DFT results

PET-OMat-S (machine-learned potential) run on In13C2 (R-3m) (remark: without LO-TO splitting) finished: ω_max(Γ) = 574 cm^-1
DFT (PBEsol) run on VCoGe (P6_3mc) (remark: without LO-TO splitting) finished: ω_max(Γ) = 316 cm^-1
MACE-MPA-0 (machine-learned potential) run on PdRuF6 (P312) (remark: without LO-TO splitting) finished: ω_max(Γ) = 482 cm^-1
DFT (PBEsol) run on RbLi2BiCl6 (R-3) (remark: without LO-TO splitting) finished: ω_max(Γ) = 299 cm^-1
MACE-MPA-0 (machine-learned potential) run on CaYCo2Si (Imm2) (remark: doubtful: it relaxed to a cell whose proportions differ from the given one's by over 8%; without LO-TO splitting) finished: ω_max(Γ) = 292 cm^-1
PET-OMAD-S (machine-learned potential) run on CaAg2Ga3 (P6/mmm) (remark: without LO-TO splitting) finished: ω_max(Γ) = 226 cm^-1
DFT (PBEsol) run on Pd4CoNiIn6 (I4/mmm) (remark: without LO-TO splitting) finished: ω_max(Γ) = 189 cm^-1
PET-OMat-S (machine-learned potential) run on In7P2As3Sb2 (R3m) (remark: without LO-TO splitting) finished: ω_max(Γ) = 290 cm^-1
MACE-MPA-0 (machine-learned potential) run on CdCuGe2P3As (P1) (remark: without LO-TO splitting) finished: ω_max(Γ) = 327 cm^-1
rVV10 run on C10H12As2O4 (P-1) (remark: without LO-TO splitting) finished: ω_max(Γ) = 3102 cm^-1
DFT (PBEsol) run on TaNbNi (Fmmm) (remark: without LO-TO splitting) finished: ω_max(Γ) = 334 cm^-1
DFT (PBEsol) run on CsHSe (P2_1/m) (remark: without LO-TO splitting) finished: ω_max(Γ) = 2295 cm^-1
SevenNet-l3i5 (machine-learned potential) run on Ca3Sc2Cr2As2O5 (I4/mmm) (remark: without LO-TO splitting) finished: ω_max(Γ) = 646 cm^-1
PET-OMat-S (machine-learned potential) run on CdHgZn2Te4 (Pm) (remark: without LO-TO splitting) finished: ω_max(Γ) = 163 cm^-1
MACE-MPA-0 (machine-learned potential) run on cuprous aluminate (R3m) (remark: without LO-TO splitting) finished: ω_max(Γ) = 782 cm^-1 [experimental value: CuAlO2 (delafossite, R-3m): highest zone-centre phonon 767 cm⁻¹ (powder, Raman spectroscopy)]
DFT (PBEsol) run on palladium(II) sulfide (P6_3/mmc) (remark: without LO-TO splitting) finished: ω_max(Γ) = 223 cm^-1 [experimental value: PdS (tetragonal PdS, P42/m): highest zone-centre phonon 400.1 cm⁻¹ (ceramic, 10 K, Raman scattering)]
HSE06 hybrid DFT run on Ba2RuZnO6 (Fm-3m) (remark: not the ground state; without LO-TO splitting) finished: ω_max(Γ) = 754 cm^-1
DFT (PBEsol) run on Sr2MgGeN (P2_1/m) (remark: without LO-TO splitting) finished: ω_max(Γ) = 496 cm^-1
MACE-MPA-0 (machine-learned potential) run on Fe3Si2 (R-3m) (remark: without LO-TO splitting) finished: ω_max(Γ) = 363 cm^-1
r2SCAN meta-GGA run on Pt6InAl (P4/mmm) (remark: without LO-TO splitting) finished: ω_max(Γ) = 243 cm^-1
SevenNet-0 (machine-learned potential) run on B2CS (I-42d) (remark: without LO-TO splitting) finished: ω_max(Γ) = 970 cm^-1
MACE-MPA-0+D3(BJ) (machine-learned potential) run on Cu2In2S3Te (C2) (remark: without LO-TO splitting) finished: ω_max(Γ) = 300 cm^-1
PET-OMat-S+D3(BJ) (machine-learned potential) run on C8H8Br4 (P2_1/c), at 1 gigapascals (remark: without LO-TO splitting) finished: ω_max(Γ) = 3062 cm^-1
EAM (force field) run on MgCu5 (P-62m) (remark: without LO-TO splitting) finished: ω_max(Γ) = 326 cm^-1